{"formula": "CoPt3Si4", "sg": "Pm", "case": "neutral Pt vacancy (site 2 of 3), 32-atom cell", "xc": "GGA-PBE", "mean density of states in a window of roughly ±0.4 eV centred on E_F [states/eV per atom]": 0.255}
{"formula": "ordered Ga0.6Al0.4As", "sg": "Cm", "case": "P_As (site 5 of 5), substituted fraction x = 1/15", "xc": "MS2", "remark": "doubtful: it includes the strain energy of another functional's geometry", "substitution energy [eV]": -0.20}
{"formula": "AuHf2", "case": "(001)-oriented slab, slab thickness of about 12 Å", "xc": "DFT-LDA", "work function φ [eV]": 4.26}
{"formula": "ilmenite-type MgSnO3", "sg": "R-3", "case": "(0001) surface, 14.3 Å film", "xc": "GGA-PBE", "average nearest-neighbor distance [angstrom]": 2.029, "film thickness measured between the outermost atomic centers [angstrom]": 12.42, "shortest interatomic distance d_min [angstrom]": 1.913}
{"formula": "ZrN (zirconium(III) nitride)", "sg": "P6_3/mmc", "xc": "rev-vdW-DF2", "mean density of states in a window of roughly ±0.2 eV centred on E_F [states/eV per atom]": 0.269}
{"formula": "Ga2SSe", "sg": "P-6m2", "xc": "PBE+D3(BJ)", "bulk elastic modulus [GPa]": 33}
{"formula": "Mg2SnO4 (magnesium orthostannate)", "sg": "Pbam", "case": "(100) facet, d_slab = 10.4 Å", "xc": "PBEsol+D3", "electron affinity χ [eV]": 4.81}
{"formula": "AlCu", "sg": "C2/m", "case": "(001) surface, 13.0 Å film", "xc": "GGA-PBE", "surface energy per unit area [J/m2]": 1.00}
{"formula": "K2O (dipotassium monoxide)", "sg": "P-3", "xc": "GGA-PBE", "bulk elastic modulus [GPa]": 22}
{"formula": "TiCo", "sg": "Pm-3m", "case": "(110) facet, d_slab = 12.5 Å", "xc": "GGA-PBEsol", "remark": "doubtful", "average nearest-neighbor distance [angstrom]": 2.472, "film thickness measured between the outermost atomic centers [angstrom]": 10.43, "shortest interatomic distance d_min [angstrom]": 2.350}
{"formula": "CuLiS", "sg": "P6_3/mmc", "case": "(11-20) facet, d_slab = 5.8 Å", "xc": "r2SCAN meta-GGA", "surface energy per unit area [J/m2]": 0.66}
{"formula": "hexagonal moly disilicide", "case": "(0001) facet, d_slab = 10.9 Å", "xc": "GGA-PBEsol", "work function φ [eV]": 4.28, "experimental value": "MoSi2 (I4/mmm): work function = 4.73 eV"}
{"formula": "AlInAsSb", "sg": "R3m", "xc": "PBE0", "calculated band gap [eV]": 1.26}
{"formula": "ordered Hf0.5Zr0.5O2", "sg": "P2_1/c", "case": "(010) facet, d_slab = 4.8 Å", "xc": "GGA-PBEsol", "surface energy per unit area [J/m2]": 1.24}
{"formula": "HfMg2SiAs4", "sg": "I-4", "case": "Al_Si, substituted fraction x = 1/4", "xc": "PET-OMat-S (machine-learned potential)", "substitution energy [eV]": -0.36}
{"formula": "ordered ZnSe0.5Te0.5", "sg": "P3m1", "case": "(11-20) facet, d_slab = 8.3 Å", "xc": "PBE+D3", "remark": "doubtful: it includes the strain energy of another functional's geometry", "surface energy per unit area [J/m2]": 0.38}
{"formula": "wurtzite zinc monoselenide", "sg": "P6_3mc", "case": "(10-10) facet, d_slab = 6.9 Å", "xc": "HSE06@PBE", "calculated minimum direct band gap [eV]": 2.869, "experimental value": "bulk ZnSe (wurtzite, P63mc): band gap = 2.8 eV (300 K, direct)"}
{"formula": "zinc-blende cadmium(II) telluride", "sg": "F-43m", "xc": "r2SCAN meta-GGA", "average volume per atom [Å^3/atom]": 35.2, "experimental value": "volume = 34.01 Å³/atom (diffraction)"}
{"formula": "GaInCu2O4", "sg": "P-3m1", "case": "(11-20) facet, d_slab = 8.0 Å", "xc": "GGA-PBE", "calculated band gap [eV]": 0.24}
{"formula": "SiO2 (silicon(IV) oxide)", "sg": "C222_1", "case": "(110) facet, d_slab = 4.3 Å", "xc": "r2SCAN meta-GGA", "E_vac − E_VBM [eV]": 8.80, "experimental value": "SiO2 (amorphous): ionisation energy = 9.4 eV"}
{"formula": "ordered PdGe0.5Si0.5", "sg": "P2_1", "case": "(100) facet, d_slab = 14.8 Å", "xc": "GGA-PBEsol", "average nearest-neighbor distance [angstrom]": 2.468, "film thickness measured between the outermost atomic centers [angstrom]": 13.44, "shortest interatomic distance d_min [angstrom]": 2.392}
{"formula": "CdCl2 (cadmium dichloride)", "sg": "P-4m2", "case": "Cu_Cd, substituted fraction x = 1/8", "xc": "PBE+D3(BJ)", "total spin magnetic moment of the cell [Bohr magnetons]": 1, "largest local spin magnetic moment μ_spin [Bohr magnetons]": 0.511}
{"formula": "Cs2SnI6", "sg": "Fm-3m", "xc": "PBE+D3(BJ)", "remark": "doubtful: it includes the strain energy of another functional's geometry", "formation energy per atom [eV atom⁻¹]": -1.26}
{"formula": "L10 FePd", "sg": "P4/mmm", "case": "(110) surface, 5.7 Å film", "xc": "GGA-PBEsol", "surface energy per unit area [J/m2]": 2.18}